First-principles data

r2SCAN meta-GGA predicts that MoPt2-type VNi2 has an Eliashberg coupling constant λ of 0.38, a share of the total EPC constant due to the three lowest-frequency phonon branches of 44 %, a critical temperature for superconductivity of 0.26 K, a Tc^aniso of 0.67 K, a critical temperature Tc estimated with McMillan's equation of 0.30 K and an Allen–Dynes Tc of 0.31 K.
r2SCAN meta-GGA predicts that Sr2AlSi3 in Imm2 has an Eliashberg coupling constant λ of 0.50, a share of the total EPC constant due to the three lowest-frequency phonon branches of 26 %, a critical temperature for superconductivity of 1.3 K, a Tc^aniso of 1.5 K, a critical temperature Tc estimated with McMillan's equation of 1.6 K and an Allen–Dynes Tc of 1.6 K.
r2SCAN meta-GGA predicts that hexagonal Hf6RhSb2 in P-62m has an Eliashberg coupling constant λ of 0.38, a share of the total EPC constant due to the three lowest-frequency phonon branches of 29 %, a critical temperature for superconductivity of 0.15 K, a Tc^aniso of 0.17 K, a critical temperature Tc estimated with McMillan's equation of 0.17 K and an Allen–Dynes Tc of 0.18 K.
r2SCAN meta-GGA gives hexagonal WNiP2 in P63/mmc an Eliashberg coupling constant λ of 0.28, a share of the total EPC constant due to the three lowest-frequency phonon branches of 49 %, a critical temperature for superconductivity of 0.00 K, a Tc^aniso of 0.00 K, a renormalized Sommerfeld coefficient γ0(1 + λep) of 2.8 mJ/(K² mol of formula units) and a spin-summed density of states at the Fermi energy of 0.23 per eV per atom.
r2SCAN meta-GGA gives cubic TiW3 in Fm-3m an Eliashberg coupling constant λ of 0.37, a share of the total EPC constant due to the three lowest-frequency phonon branches of 34 %, a critical temperature for superconductivity of 0.17 K, a Tc^aniso of 0.19 K, a critical temperature Tc estimated with McMillan's equation of 0.20 K and an Allen–Dynes Tc of 0.20 K.
r2SCAN meta-GGA gives filled skutterudite SrPt4Ge12 an Eliashberg coupling constant λ of 1.04, a share of the total EPC constant due to the three lowest-frequency phonon branches of 23 %, a critical temperature for superconductivity of 8.0 K, a Tc^aniso of 8.2 K, a critical temperature Tc estimated with McMillan's equation of 8.2 K and an Allen–Dynes Tc of 8.7 K. Measurements on it find an electron–phonon coupling constant of 0.7 (polycrystal, by McMillan's formula, McMillan formula from Tc and calorimetric Debye temperature) and a superconducting temperature of 5.1 K (filled skutterudite).
PBEsol + spin-orbit coupling predicts that tetragonal CaYPt2 in P4/mmm has an Eliashberg coupling constant λ of 0.23, a share of the total EPC constant due to the three lowest-frequency phonon branches of 48 %, a critical temperature for superconductivity of 0.00 K, a Tc^aniso of 0.00 K, a renormalized Sommerfeld coefficient γ0(1 + λep) of 5.0 mJ/(K² mol of formula units) and a spin-summed density of states at the Fermi energy of 0.43 per eV per atom.
r2SCAN meta-GGA predicts that tetragonal Er2Mg2Ru in I4/mmm has an Eliashberg coupling constant λ of 0.23, a share of the total EPC constant due to the three lowest-frequency phonon branches of 24 %, a critical temperature for superconductivity with the 4f electrons treated as nonmagnetic of 0.00 K, a superconducting transition temperature from an anisotropic calculation without 4f moments of 0.00 K, a renormalized Sommerfeld coefficient γ0(1 + λep) of 6.7 mJ/(K² mol of formula units) and a spin-summed density of states at the Fermi energy of 0.46 per eV per atom.
PBEsol + spin-orbit coupling gives hexagonal ThRhGa in P-62m an Eliashberg coupling constant λ of 0.39, a share of the total EPC constant due to the three lowest-frequency phonon branches of 18 %, a critical temperature for superconductivity of 0.17 K, a Tc^aniso of 0.18 K, a critical temperature Tc estimated with McMillan's equation of 0.20 K and an Allen–Dynes Tc of 0.20 K.
PBEsol + spin-orbit coupling predicts that monoclinic calcium diantimonide in P21/m has an Eliashberg coupling constant λ of 0.45, a share of the total EPC constant due to the three lowest-frequency phonon branches of 27 %, a critical temperature for superconductivity of 0.35 K, a Tc^aniso of 0.97 K, a critical temperature Tc estimated with McMillan's equation of 0.41 K and an Allen–Dynes Tc of 0.41 K. Experiment gives it an electron–phonon coupling constant of 0.458 (monoclinic, single crystal, by McMillan's formula, specific heat and Tc) and a superconducting temperature of 1.52 K (by heat capacity, on a single crystal).
DFT (PBEsol) predicts that tau-Hf2Co21B6 has a spin-resolved e-ph coupling parameter λ (minority spin) of 0.44 and a transport EPC parameter in the minority spin channel of 0.47.
r2SCAN meta-GGA gives ErNi4B in P6/mmm an Eliashberg coupling constant λ of 0.24, a share of the total EPC constant due to the three lowest-frequency phonon branches of 16 %, a critical temperature for superconductivity with the 4f electrons treated as nonmagnetic of 0.00 K, a superconducting transition temperature from an anisotropic calculation without 4f moments of 0.00 K, a renormalized Sommerfeld coefficient γ0(1 + λep) of 6.3 mJ/(K² mol of formula units) and a spin-summed density of states at the Fermi energy of 0.36 per eV per atom.
PBEsol + spin-orbit coupling gives Y2RhIrAl in Imm2 an Eliashberg coupling constant λ of 0.44, a share of the total EPC constant due to the three lowest-frequency phonon branches of 29 %, a critical temperature for superconductivity of 0.47 K, a Tc^aniso of 0.62 K, a critical temperature Tc estimated with McMillan's equation of 0.54 K and an Allen–Dynes Tc of 0.55 K.
r2SCAN meta-GGA predicts that A15 V3Sb in Pm-3n has an Eliashberg coupling constant λ of 0.47, a share of the total EPC constant due to the three lowest-frequency phonon branches of 15 %, a critical temperature for superconductivity of 1.3 K, a Tc^aniso of 1.5 K, a critical temperature Tc estimated with McMillan's equation of 1.5 K and an Allen–Dynes Tc of 1.5 K. Experimentally, it has a superconducting temperature of 0.8 K (A15, highest reported, composition may deviate from 3:1).
r2SCAN meta-GGA predicts that Mg2Rh in I4/mmm has an Eliashberg coupling constant λ of 0.17, a share of the total EPC constant due to the three lowest-frequency phonon branches of 62 %, a critical temperature for superconductivity of 0.00 K, a Tc^aniso of 0.00 K, a renormalized Sommerfeld coefficient γ0(1 + λep) of 2.5 mJ/(K² mol of formula units) and a spin-summed density of states at the Fermi energy of 0.30 per eV per atom.
PBEsol + spin-orbit coupling gives rock-salt ScSb in Fm-3m an Eliashberg coupling constant λ of 0.12, a share of the total EPC constant due to the three lowest-frequency phonon branches of 38 %, a critical temperature for superconductivity of 0.00 K, a Tc^aniso of 0.00 K, a renormalized Sommerfeld coefficient γ0(1 + λep) of 0.98 mJ/(K² mol of formula units) and a spin-summed density of states at the Fermi energy of 0.19 per eV per atom.
r2SCAN meta-GGA gives Sc3ZnO in Cmcm an Eliashberg coupling constant λ of 0.22, a share of the total EPC constant due to the three lowest-frequency phonon branches of 27 %, a critical temperature for superconductivity of 0.00 K, a Tc^aniso of 0.00 K, a renormalized Sommerfeld coefficient γ0(1 + λep) of 5.9 mJ/(K² mol of formula units) and a spin-summed density of states at the Fermi energy of 0.41 per eV per atom.
PBEsol + spin-orbit coupling gives Zr2Ir in I4/mcm an Eliashberg coupling constant λ of 1.64, a share of the total EPC constant due to the three lowest-frequency phonon branches of 45 %, a critical temperature for superconductivity of 14 K, a Tc^aniso of 15 K, a critical temperature Tc estimated with McMillan's equation of 13 K and an Allen–Dynes Tc of 15 K. In the lab, it shows an electron–phonon coupling constant of 0.83 (tetragonal CuAl2 type, by McMillan's formula, specific heat and Tc) and a superconducting temperature of 7.5 K (CuAl2 type).
PBEsol + spin-orbit coupling predicts that BaRuIrGe2 in I-4m2 has an Eliashberg coupling constant λ of 0.24, a share of the total EPC constant due to the three lowest-frequency phonon branches of 43 %, a critical temperature for superconductivity of 0.00 K, a Tc^aniso of 0.00 K, a renormalized Sommerfeld coefficient γ0(1 + λep) of 5.5 mJ/(K² mol of formula units) and a spin-summed density of states at the Fermi energy of 0.38 per eV per atom.
PBEsol + spin-orbit coupling gives Zr6Bi2P in P-62m an Eliashberg coupling constant λ of 0.63, a share of the total EPC constant due to the three lowest-frequency phonon branches of 22 %, a critical temperature for superconductivity of 2.8 K, a Tc^aniso of 2.9 K, a critical temperature Tc estimated with McMillan's equation of 3.1 K and an Allen–Dynes Tc of 3.2 K.
r2SCAN meta-GGA predicts that Heusler LuCu2In in Fm-3m has an Eliashberg coupling constant λ of 0.32, a share of the total EPC constant due to the three lowest-frequency phonon branches of 48 %, a critical temperature for superconductivity of 0.00 K, a Tc^aniso of 0.00 K, a renormalized Sommerfeld coefficient γ0(1 + λep) of 4.3 mJ/(K² mol of formula units) and a spin-summed density of states at the Fermi energy of 0.35 per eV per atom.
r2SCAN meta-GGA gives cubic Li2AgIn in F-43m an Eliashberg coupling constant λ of 0.41, a share of the total EPC constant due to the three lowest-frequency phonon branches of 50 %, a critical temperature for superconductivity of 0.23 K, a Tc^aniso of 0.23 K, a critical temperature Tc estimated with McMillan's equation of 0.29 K and an Allen–Dynes Tc of 0.30 K.
r2SCAN meta-GGA predicts that tetragonal DyRhIn5 in P4/mmm has an Eliashberg coupling constant λ of 0.31, a share of the total EPC constant due to the three lowest-frequency phonon branches of 21 %, a critical temperature for superconductivity with the 4f electrons treated as nonmagnetic of 0.00 K, a superconducting transition temperature from an anisotropic calculation without 4f moments of 0.00 K, a renormalized Sommerfeld coefficient γ0(1 + λep) of 6.7 mJ/(K² mol of formula units) and a spin-summed density of states at the Fermi energy of 0.31 per eV per atom.
DFT (PBEsol) predicts that tetragonal MnAu2 in I4/mmm has a spin-resolved e-ph coupling parameter λ (minority spin) of 0.18 and a transport EPC parameter in the minority spin channel of 0.19.